First-principles data

We ran DFT-PBE on Ni2Be2As (P-3m1) and found that its mass per unit volume is 5.95 g/cm3, its energy relative to competing phases is 289 meV atom⁻¹, its atomization energy per atom is 4.09 eV per atom and its DOS at the Fermi level is 0.31 per eV per atom.
When Cs2Mn3S4 (Ibam) is calculated with DFT-HSE06, the magnetic moment is 0.00 Bohr magnetons per atom.
We ran DFT-PBE on KCr2F5 (P4/mmm) and found that its magnetic moment is 0.00 Bohr magnetons per atom.
When V3Fe4Cu (Cmmm) is calculated with DFT-r2SCAN (remark: the magnetic order is undecided), the largest atomic magnetic moment is 2.66 μB, the Js is 0.15 T, the absolute DOS spin polarization at EF is 16 % and the FM stabilisation energy against the most favourable competing order is -8 meV per magnetic atom.
We ran DFT-r2SCAN on Rb2NaIrF6 (Fm-3m) and found that its K0 is 49 GPa.
When LiTiF5 (P4/n) is calculated with r2SCAN+rVV10, the formation energy from the elements is -3.56 eV per atom.
When LiLa(CN2)2 (C2/c) is calculated with DFT-HSE06, the calculated minimum direct band gap is 3.99 eV.
When barium tritelluride (P-42_1m) is calculated with HSEsol, the magnetic moment is 0.00 Bohr magnetons per atom.
When Cs5Pt4Tl (I4mm) is calculated with DFT-r2SCAN, the formation energy from the elements is 0.14 eV per atom.
We ran DFT-r2SCAN on LuPO4 (I41/a) and found that its cell volume per atom is 10.4 Å3/atom. As measured, LuPO4 (I41/amd) has a volume of 11.40 Å³/atom (diffraction).
When Mo3SeS3 (R-3) is calculated with a Pourbaix diagram (r2SCAN+rVV10, with tabulated energies of ions and oxides), the fraction of atoms, not counting oxygen and hydrogen, that pass into solution or the gas phase at pH 0 and a potential of 0 V is 14 %, the volume ratio of oxygen-containing solid products to the parent phase at pH 0 and 0 V is 0.0 and the Pourbaix decomposition energy at pH 0 and 0 V is 0.27 eV per atom.
When RbMn4SbTe3 (Cmcm) is calculated with r2SCAN+rVV10, the largest atomic magnetic moment is 4.17 μB, the Js is 0.00 T and the FM stabilisation energy against the most favourable competing order is -353 meV per magnetic atom.
We ran DFT-PBE on Li5ON (P6_3/mmc) and found that its cell volume per atom is 8.6 Å3/atom.
When Ag2MnCl4 (P-42m) is calculated with r2SCAN+U+rVV10, the mass per unit volume is 3.82 g/cm3 and the energy relative to competing phases is 96 meV atom⁻¹.
When Mn3F8 (C2) is calculated with r2SCAN+U, the mass per unit volume is 3.30 g/cm3 and the energy relative to competing phases is 46 meV atom⁻¹.
We ran DFT-PBE on Mg2PdO4 (Imma) and found that its calculated minimum direct band gap is 0.81 eV.
We ran DFT-PBE on lead iodide (P2_1/c) and found that its mass per unit volume is 5.74 g/cm3, its energy relative to competing phases is 49 meV atom⁻¹ and its atomization energy per atom is 2.48 eV per atom. Experiment gives PbI2 (P-3m1) a cohesive energy of 140.5 kcal/mol (298 K). Experiment gives PbI2 (hexagonal (brucite type), P-3m1) a density of 6.16 g/cm³.
When NaLuO2 (R3m) is calculated with DFT-HSE06, the cell volume per atom is 13.3 Å3/atom.
When Cs3Co2O5 (P1) is calculated with r2SCAN+U, the formation energy from the elements is -1.36 eV per atom.
We ran DFT-r2SCAN on TaNF (Cc) and found that its cell volume per atom is 13.0 Å3/atom.
We ran DFT-r2SCAN on PbZn2O4 (Cmmm) and found that its formation energy from the elements is -1.13 eV per atom.
When SiO2 (I4/m) is calculated with DFT-r2SCAN, the calculated band gap Eg is 6.31 eV. Experimentally, SiO2 (quartz, P3121) has a band gap of 9.0 eV (approximate).
We ran DFT-HSE06 on K2CoO3 (Cmcm) and found that its calculated band gap Eg is 2.37 eV.
We ran DFT-r2SCAN on Li2RuO4 (Pc) and found that its spin polarisation of the current along its most favourable direction is 0.0 %, its maximum altermagnetic spin splitting is 0.00 eV, its mean altermagnetic band splitting is 0.000 eV and its altermagnetic (AM) stabilisation energy ΔE = min(E_non-AM) − min(EAM) is -3.5 meV per magnetic atom.
When LaCuIn (P-62m) is calculated with DFT-r2SCAN, the mass per unit volume is 7.47 g/cm3, the atomization energy per atom is 3.87 eV per atom and the DOS at the Fermi level is 0.55 per eV per atom.
We ran r2SCAN+U on CoFeSiO4 (Imma) and found that its energy relative to competing phases is 17 meV atom⁻¹.
We ran DFT-r2SCAN on Li2BeH4 (Pnma) and found that its magnetic moment is 0.00 Bohr magnetons per atom.
We ran DFT-r2SCAN on La3Th4Pt3 (P6_3mc) and found that its magnetic moment is 0.00 Bohr magnetons per atom.
When Cs2KAs (P6_3/mmc) is calculated with Slack's formula on r2SCAN+rVV10's elastic constants, the phonon thermal conductivity at T = 300 K (Slack model) is 0.7 W/mK.
When lutetium carbodiimide (R-3c) is calculated with DFT-r2SCAN, the cell volume per atom is 15.2 Å3/atom. Experiment gives it a volume of 15.13 Å³/atom (293 K, diffraction).
We ran r2SCAN+rVV10 on K2CaMgP2 (Ibam) and found that its mass per unit volume is 2.04 g/cm3, its energy relative to competing phases is 14 meV atom⁻¹ and its atomization energy per atom is 3.04 eV per atom.
When W2NCl8 (P-1) is calculated with r2SCAN+rVV10, the formation energy from the elements is -1.08 eV per atom.